Calculated properties

formula, space group, system, theory, average volume per atom [A^3/atom], expt.
tetragonal Pb2Au2La, P4/nmm, -, r²SCAN, 27, -
2H-NbSe2, -, -, r2SCAN+rVV10, 22, volume = 21.44 Å³/atom (diffraction)
orthorhombic Ni3EuSm4C, Cmcm, -, r²SCAN, 22, -
triclinic Cr7N, P-1, treated as non-magnetic, r²SCAN, 11, -
orthorhombic CaGeO4, P212121, -, r²SCAN, 12, -
monoclinic Fe3GeO6, Cm, -, r2SCAN+U, 11, -
orthorhombic V3BaNS4, Pmmn, -, r²SCAN, 19, -
trigonal Pd2Ni, P-3m1, -, r²SCAN, 14, -